Simulation summary

| Crystal | Space group | Case | Theory | Formation enthalpy [eV per atom] | observed |
|---|---|---|---|---|---|
| Ta6SnGe | Pm-3 | no spin | DFT (r2SCAN) | -0.12 | - |
| Rb2NaAsBr6 | Fm-3m | - | r2SCAN+rVV10 | -1.34 | - |
| CdInGaTe4 | I-4 | - | DFT (r2SCAN) | -0.49 | - |
| RbTl2NbO4 | Imm2 | - | r2SCAN+rVV10 | -1.93 | - |
| Y2Os3B5 | C2 | - | DFT (PBE) | -0.50 | - |
| LiBe2B | Fm-3m | - | DFT (PBE) | 0.10 | - |
| NiMnI2 | R3m | - | r2SCAN+rVV10 | -0.19 | - |
| KCu4AsS4 | P2_1 | - | DFT (PBE) | -0.38 | - |
| HfCo3 | Fm-3m | - | DFT (r2SCAN) | -0.08 | - |
| NiSe2 | Pa-3 | no spin | r2SCAN+rVV10 | -0.28 | NiSe2 (Pa-3): formation enthalpy = -108.9 kJ/mol (298 K, quoted from Gmelin's Handbook of Inorganic Chemistry) |
| Li7P5 | I-42m | - | LAK | -0.64 | - |
| AgOCN | P21/m | - | r2SCAN+rVV10 | -0.29 | formation enthalpy = -95.4 kJ/mol (compiled standard thermodynamic table) |
| Zr3Ti2Pt3 | P6_3/mcm | - | DFT (r2SCAN) | -0.96 | - |
| Ra2YTaO6 | Fm-3m | - | DFT (r2SCAN) | -3.41 | - |
| α-MoCl3 | - | - | r2SCAN+rVV10 | -1.26 | formation enthalpy = -403.3 kJ/mol (α, 298.15 K) |
| CaIrAl4Si2 | P4/mmm | - | DFT (r2SCAN) | -0.60 | - |
| Ti6O | P-31c | - | DFT (PBE) | -0.82 | - |
| Ca4ZnO5 | P3m1 | - | hybrid DFT (HSE06) | -2.64 | - |
| CsRbO | P21/m | - | r2SCAN+rVV10 | -1.14 | - |
| ZnO | F-43m | - | r2SCAN+rVV10 | -1.66 | ZnO (zincite, P63mc): formation enthalpy = -348.28 kJ/mol (298 K) |
| AgSbTe2 | R-3m | - | HSEsol | -0.11 | AgSbTe2 (Fm-3m): formation enthalpy = -44.5 kJ/mol, or -0.115 eV/atom (298 K, EMF) |
| LiLuW2O8 | C2 | - | r2SCANh | -2.69 | - |
| WP2O7 | P2_1/c | - | DFT (r2SCAN) | -2.17 | - |
| NaAg3Se2 | C2/m | - | DFT (r2SCAN) | -0.43 | - |
| jacutingaite (HgPt2Se3) | - | - | r2SCAN+rVV10 | -0.42 | - |
| Sc2TcO5 | C2/m | - | DFT (r2SCAN) | -2.96 | - |
| HfPt2Zn | Fm-3m | - | DFT (r2SCAN) | -0.92 | - |
| TlFeO2 | R-3c | - | r2SCAN+rVV10 | -1.38 | - |
| Pd2Au7P | Amm2 | no spin | DFT (r2SCAN) | -0.09 | - |
| LiCaAlF6 | P31c | - | hybrid DFT (HSE06) | -3.70 | - |
| Rb3AcV2O8 | P-3m1 | - | DFT (r2SCAN) | -2.75 | - |
| ScVC2 | P6_3/mmc | - | DFT (r2SCAN) | -0.65 | - |